formula, symmetry, system, functional, remark, result, lab value
SSe₃TeZn₅, "R3m, no. 160", "As substituting for S (AsS), sublattice concentration 1/4", HSE06, doubtful, total magnetic moment per cell 0.000 μ_B; max. atomic spin moment m_s 0.000 μ_B, -
AsLuP₃Te₄Y₇, "C2, no. 5", pair arrangement: intermediate, PBEsol, -, mean density of states in a window of roughly ±0.4 eV centred on E_F 0.345 states/eV per atom; E(pair) − E(isolated defects) -0.009 eV, -
AlNiRuTi, "Pmmm, no. 47", -, vdW-DF2, -, mean density of states in a window of roughly ±0.4 eV centred on E_F 0.720 states/eV per atom, -
Al₃Co₂Ir, "P4/mmm, no. 123", "Mn substituting for Ir (MnIr), sublattice concentration 1/4", r2SCAN, -, mean density of states in a window of roughly ±0.4 eV centred on E_F 0.383 states/eV per atom; spin polarization ratio near the Fermi energy 21.71 %; total magnetic moment per cell 5.359 μ_B; max. atomic spin moment m_s 2.982 μ_B, -
Ba₂CuGe₄Pt₃, "P4̄m2, no. 115", "neutral Pt-on-Ge antisite defect (PtGe) (site 2 of 3), periodic cell with 30 atoms", r2SCAN, -, mean density of states in a window of roughly ±0.4 eV centred on E_F 0.511 states/eV per atom, -
ClCsO₂Rb, "Cm, no. 8", "(010) surface plane, 9.7 Å thick", mBEEF, doubtful: it includes the strain energy of another functional's geometry, surface formation energy 0.20 J m-2, -
CrN₃Zr₂, "Immm, no. 71", "(010) surface plane, 4.5 Å thick", PBEsol, -, mean density of states in a window of roughly ±0.2 eV centred on E_F 0.352 states/eV per atom; spin polarization ratio near the Fermi energy 4.44 %; max. atomic spin moment m_s 2.469 μ_B, -
B4 magnesium selenide, -, -, r2SCAN, -, cell parameter a 4.216 Å; c-axis length 6.805 Å, "a = 4.145, c = 6.723 Å (hexagonal)"
BaFLaS₂, "P4/nmm, no. 129", "(100) surface plane, 8.3 Å thick", HSE06, -, computed direct band gap 2.483 eV, -
Ca3Mn2O7, Cmc21, "Cl substituting for O (site 3 of 4), 1 in 28", HSE06, not the ground state, computed maximum gap around the Fermi energy 0.830 eV; computed energy gap between occupied and unoccupied states 0.000 eV; total magnetic moment per cell 25 μ_B; max. atomic spin moment m_s 3.200 μ_B, "undoped Ca3Mn2O7 (Cmc21): band gap 1.29 eV (polycrystal, 295 K, diffuse reflectance)"
ordered Zr₀.₅Ti₀.₅O₂, "Cm, no. 8", -, r2SCAN, -, heat of formation -3.51 eV/atom, "ZrTiO4 (alloy, Pbcn): formation enthalpy -2024 kJ/mol (298 K, oxide-melt solution calorimetry)"
ZrPd2O6, P-31m, "(11-20) surface, 10.2 Å film", LDA, doubtful: it includes the strain energy of another functional's geometry, surface formation energy 1.93 J m-2, -
As₃Ga₄N, "Amm2, no. 38", "neutral vacancy on the N sublattice (VN), 32-atom cell, chemical potentials of the pure elements", r²SCAN+SOC, doubtful: it includes the strain energy of another functional's geometry, E_form 1.37 eV, -
anatase titanium dioxide, "I4₁/amd, no. 141", "La substituting for Ti (LaTi), sublattice concentration 1/10", r²SCAN+rVV10, -, computed maximum gap around the Fermi energy 2.255 eV; computed energy gap between occupied and unoccupied states 0.000 eV, "undoped TiO2 (anatase, I41/amd): band gap 3.15 eV"
Fe₃Ta₂Ti, "P4/mmm, no. 123", "Cu substituting for Fe (CuFe) (14-fold site), sublattice concentration 1/12", PBEsol, -, mean density of states in a window of roughly ±0.4 eV centred on E_F 0.824 states/eV per atom; spin polarization ratio near the Fermi energy 44.14 %; total magnetic moment per cell 5.818 μ_B; max. atomic spin moment m_s 1.068 μ_B, -
Ba₂Bi, "I4/mmm, no. 139", -, LDA, doubtful: it includes the strain energy of another functional's geometry, heat of formation -0.88 eV/atom, -